Simulation summary

| Compound | Space group | Case | Theory | Remark | Result | measured |
|---|---|---|---|---|---|---|
| 3C-SiC | F-43m | - | PBEsol | - | shear modulus (Hill average) 187.9 GPa; Young's modulus (Hill average) 439.1 GPa; elastic constant C11 389.6 GPa; elastic constant C12 136.7 GPa; elastic constant C44 244.9 GPa | shear modulus 168.3 GPa (β, cubic), Young's modulus 470 GPa (sphalerite), C11 390 GPa (cubic), C12 136 GPa (3C), C44 256 GPa (cubic) |
| wurtzite ZnS | P63mc | - | PBEsol | - | lattice constant a 3.784 Å; lattice constant c 6.211 Å; density 4.203 g/cm³; mean distance to the nearest neighbour 2.320 Å | a = 3.811, c = 6.234 Å (wurtzite, artificial material, X-ray diffraction), density 4.09 g/cm³ (wurtzite 2H, X-ray density) |
| zincblende gallium phosphide | #216 | - | vdW-DF2 | - | calculated smallest direct gap 1.839 eV | smallest direct gap 2.8 eV (zincblende, 0 K) |
| cubic PbSc3C | #221 | - | PET-OMAD-S (machine-learned potential) | - | shear modulus (Hill average) 78.74 GPa; Young's modulus (Hill average) 186.1 GPa; elastic constant C11 219.7 GPa; elastic constant C12 36.16 GPa; elastic constant C44 71.07 GPa; Poisson's ratio (Hill average) 0.181 | - |
| cubic tantalum | #229 | - | PBE | - | density of states within about 0.2 eV of the Fermi level 1.349 states/eV per atom; mean Fermi velocity 5.874 10⁵ m/s | - |
| rhombohedral potassium lanthanum sulfide | #166 | - | TASK | - | mean electron effective mass 0.80 m_e | - |
| trigonal Cd2CaP2 | #164 | - | PET-MAD-S 1.6 (machine-learned potential) | - | volume 22 Å³/atom | volume 22.28 Å³/atom (diffraction) |
| rhombohedral cadmium chloride | #166 | +0.8% uniaxial strain along [11-20] | PET-MAD-S 1.6+D3(BJ) (machine-learned potential) | - | volume 25 Å³/atom | unstrained CdCl2 (R-3m): volume 24.94 Å³/atom (diffraction) |
| α-molybdenum diboride | #191 | on the lattice of NbB2 | r2SCAN | - | density of states within about 0.2 eV of the Fermi level 0.512 states/eV per atom; mean Fermi velocity 6.318 10⁵ m/s; shear modulus (Hill average) 132.5 GPa; Young's modulus (Hill average) 337.4 GPa; elastic constant C11 492.3 GPa; elastic constant C12 99.30 GPa | unstrained MoB2 (phase not stated): Young's modulus 569 GPa |
| MgZnO2 | R-3m | - | PET-OMAD-S (machine-learned potential) | without LO-TO splitting | highest zone-center phonon frequency 535 cm-1 | - |
| trigonal SnAuPdSb | #156 | - | PBE | - | formation energy -0.3 eV/atom | - |
| w-boron nitride | - | +1.6% biaxial strain in the (11-20) plane, other dimensions held | PBE | - | calculated band gap 5.3 eV | unstrained BN (h-BN, P63/mmc): band gap 5.9 eV (approximate) |
| 211 MAX phase AlTi2C | - | +2% biaxial strain in the (0001) plane | PBEsol | - | lattice constant a 3.098 Å; lattice constant c 13.51 Å; density 3.983 g/cm³; mean distance to the nearest neighbour 2.303 Å; shortest distance from Ti to its first shell of neighbours 2.111 Å; longest distance from Ti to its first shell of neighbours 2.111 Å | unstrained AlTi2C (MAX phase, P63/mmc): a = 3.04, c = 13.6 Å; unstrained AlTi2C (P63/mmc): density 4.11 g/cm³ (theoretical density from lattice parameters) |
| cubic boron arsenide | #216 | at 9 GPa | PBE | - | shear modulus (Hill average) 136.4 GPa; Young's modulus (Hill average) 322.1 GPa; elastic constant C11 309.6 GPa; elastic constant C12 97.21 GPa; elastic constant C44 161.3 GPa | BAs (F-43m) at ambient pressure: C11 291 GPa (single crystal, 295 K, picosecond interferometry), C12 76 GPa (single crystal, 295 K, picosecond interferometry); BAs (cubic, F-43m) at ambient pressure: Young's modulus 388 GPa (single crystal); BAs (zinc blende, F-43m) at ambient pressure: C44 149 GPa (single crystal, 300 K, picosecond ultrasonics with literature bulk modulus); BAs (zincblende, F-43m) at ambient pressure: shear modulus 128 GPa (single crystal, averaged) |
| delafossite copper gallium oxide | #166 | - | PBEsol | without LO-TO splitting | highest zone-center phonon frequency 705 cm-1 | highest zone-centre phonon 729 cm⁻¹ (rhombohedral delafossite, Raman spectroscopy) |
| LiI | P63mc | - | PET-OMAD-S (machine-learned potential) | - | volume 32 Å³/atom | LiI (Fm-3m): volume 27.00 Å³/atom (diffraction) |
| tetragonal CuRuTi2 | #99 | - | PET-OMAD-S (machine-learned potential) | - | formation energy -0.2 eV/atom | - |
| trigonal Al3Pt2 | #164 | - | PET-OMAD-S (machine-learned potential) | - | volume 16 Å³/atom | - |
| cubic RuWSi | #216 | - | PBEsol | - | bulk modulus 244 GPa | - |
| cubic PdTiGe | #216 | at 20 GPa | GW (G₀W₀@PBE) | - | calculated smallest direct gap 2.165 eV | - |
| AlB2-type HfB2 | P6/mmm | - | PBE | - | volume 10 Å³/atom | volume 9.90 Å³/atom (diffraction) |
| InAlN2 | P3m1 | +0.8% biaxial strain in the (0001) plane | GW (G₀W₀@PBE) | - | calculated band gap 1.9 eV | Al0.5In0.5N (alloy, wurtzite, P63mc): optical gap 2.56 eV (film, sputtered on sapphire, degenerate n-type 10^20-10^21 cm-3, Burstein-Moss shifted) |
| gallium-I | - | +1% uniaxial strain along [100], other dimensions held | PBEsol | - | electron-phonon coupling constant λ 0.460; electrons' mean free path at 300 K 12.08 nm | unstrained Ga (α, Cmce): electron–phonon coupling constant 0.4 (by McMillan's formula, from measured Tc with mu* = 0.13) |
| D022 Ni3Nb | - | - | PET-OMAD-S (machine-learned potential) | without LO-TO splitting | highest zone-center phonon frequency 240 cm-1 | - |
| 2H-SiGe | - | - | HSE06 | - | calculated band gap 1.0 eV | Si0.5Ge0.5 (alloy, amorphous): optical gap 1.45 eV (film, hydrogenated a-Si,Ge:H, about 50 at.% Ge, glow discharge, Tauc plot) |
| β-Cu2BaS2 | - | +3% biaxial strain in the (001) plane | PBE+D4 | doubtful: the gap is so narrow that the bands may be crossed or inverted | calculated smallest direct gap 0.123 eV | unstrained Cu2BaS2 (α, Pnma): band gap 2.3 eV |
| rocksalt rubidium chloride | #225 | at 0.5 GPa | PBEsol | - | shear modulus (Hill average) 8.77 GPa; Young's modulus (Hill average) 22.82 GPa; elastic constant C11 45.26 GPa; elastic constant C12 6.01 GPa; elastic constant C44 4.76 GPa | RbCl (Fm-3m) at ambient pressure: C11 36.3 GPa (295 K); RbCl (NaCl structure, Fm-3m) at ambient pressure: C44 4.65 GPa (single crystal, 298 K, adiabatic, ultrasonic); RbCl (cubic, Fm-3m) at ambient pressure: shear modulus 7.5 GPa (polycrystal, 293 K), Young's modulus 21 GPa (polycrystal, 293 K); RbCl (rocksalt, Fm-3m) at ambient pressure: C12 6.3 GPa |
| wurtzite gallium nitride | - | -3% biaxial strain in the (0001) plane, other dimensions held | GW (G₀W₀@PBEsol) | - | calculated band gap 3.5 eV | unstrained GaN (P63mc): band gap 3.4 eV (bulk) |
| 2H-SnS2 | P-3m1 | - | PBE+D3(BJ) | - | elastic constant C33 31.01 GPa; elastic constant C44 11.57 GPa; Poisson's ratio (Hill average) 0.236 | C33 39 GPa (2H (also labelled 1T), trigonal berndtite, single crystal, 295 K, rho*v_L^2 from time-domain Brillouin scattering velocity) |
| rhombohedral sodium azide | #166 | +3% uniaxial strain along [11-20] | PBEsol+D3(BJ) | doubtful: the cells may differ in a second way, such as a distortion that only some of them made, so their differences needn't come from the stated change | calculated band gap 4.0 eV | - |
| Heusler ZrCu2Al | Fm-3m | - | PBEsol | - | density of states within about 0.2 eV of the Fermi level 0.317 states/eV per atom; mean Fermi velocity 7.086 10⁵ m/s; shear modulus (Hill average) 51.69 GPa; Young's modulus (Hill average) 138.2 GPa; elastic constant C11 186.2 GPa; elastic constant C12 118.1 GPa | - |
| cubic SbIn | #221 | on the lattice of RhIn | LAK | - | mean Fermi velocity 17.69 10⁵ m/s | - |